Simulation summary

Calculations on rhombohedral BaAs$_2$B$_2$O$_7$ [No. 155] with PET-OMAD-S (machine-learned potential) yield a Hill-averaged shear modulus G$_H$ of 36.64 GPa, a Hill-averaged Young's modulus of 96.44 GPa, a second-order elastic constant C$_{11}$ of 185.7 GPa, a second-order elastic constant C$_{12}$ of 69.74 GPa, a second-order elastic constant C$_{13}$ of 50.33 GPa and a second-order elastic constant C$_{33}$ of 108.6 GPa.

With DFT-PBEsol, we obtain for rhombohedral ZnGeN$_2$ [No. 166] ((10$\bar{1}$0)-plane biaxial strain: +1%) a volume per atom of 9.6 Å³/atom. Experimentally, unstrained ZnGeN2 (Pna21) has a volume of 11.40 Å³/atom (diffraction).

With DFT (r2SCAN), we obtain for rhombohedral Ba$_4$N$_2$HI [No. 166] (under uniaxial strain of +2.25% in the [0001] direction) a strain energy per atom of 2.265 meV atom⁻¹ and a uniaxial stress (+ tensile, − compressive) of 1.171 GPa.

With MACE-MPA-0 (machine-learned potential), we obtain for orthorhombic CdSiPBi [No. 24] (remark: doubtful: it relaxed to a cell whose proportions differ from the given one's by over 8%; without LO-TO splitting) a highest phonon wavenumber at q = 0 (without LO–TO splitting) of 373 cm^-1.

Calculations on rhombohedral Nb$_2$RuAl$_3$ [No. 166] with HISS yield a lowest zone-center optical phonon frequency (negative if imaginary) of 88.81 cm^-1.

Calculations on monoclinic Sn$_2$Cd$_2$Se$_3$Te [No. 6] with DFT (r2SCAN) (remark: without LO-TO splitting) yield a highest phonon wavenumber at q = 0 (without LO–TO splitting) of 155 cm^-1.

With DFT (LDA), we obtain for monoclinic In$_3$AlS$_6$ [No. 8] (in the In$_3$AlSe$_6$ lattice) a calculated minimum vertical band gap of 0.917 eV.

Calculations on FeB-type HfSi with DFT-PBEsol yield a DOS within ~0.4 eV of E$_F$ of 0.271 states/eV per atom and a maximum phonon frequency at Γ (simulation cell) of 411.2 cm^-1.

With DFT (r2SCAN), we obtain for orthorhombic SrCu$_2$O$_3$ [No. 59] (under uniaxial strain of -1% in the [001] direction) (remark: doubtful: the result may have an error that comes from the set-up or the analysis; without LO-TO splitting) a highest phonon wavenumber at q = 0 (without LO–TO splitting) of 593 cm^-1.

With MS1, we obtain for cubic TaPtCu$_4$ [No. 216] an E$_{form}$ of -0.21 eV/atom.

Calculations on PrAuPb [P63mc] with PET-OMat-S (machine-learned potential) (remark: without LO-TO splitting) yield a highest phonon wavenumber at q = 0 (without LO–TO splitting) of 136 cm^-1.

With DFT (r2SCAN), we obtain for rhombohedral CdB$_2$SiO$_6$ [No. 148] (in the CdB$_2$GeO$_6$ lattice) a calculated band gap E$_g$ of 4.33 eV.

Calculations on trigonal Na$_2$PbCl$_6$ [No. 164] with DFT (r2SCAN) (remark: doubtful: two programs disagree under PBEsol) yield an electron effective mass m* of 0.63 m₀.

Calculations on rhombohedral Pb$_4$SSe$_3$ [No. 166] with DFT-PBEsol yield a calculated band gap E$_g$ of 0.17 eV.

Calculations on trigonal RbKZn$_2$P$_2$ [No. 164] with hybrid DFT (HSE06) yield an E$_{form}$ of -0.50 eV/atom.

With DFT-PBEsol, we obtain for LaAgSi [I41md] (-1.2% biaxial strain in the (001) plane) a lowest zone-center optical phonon frequency (negative if imaginary) of 78.27 cm^-1.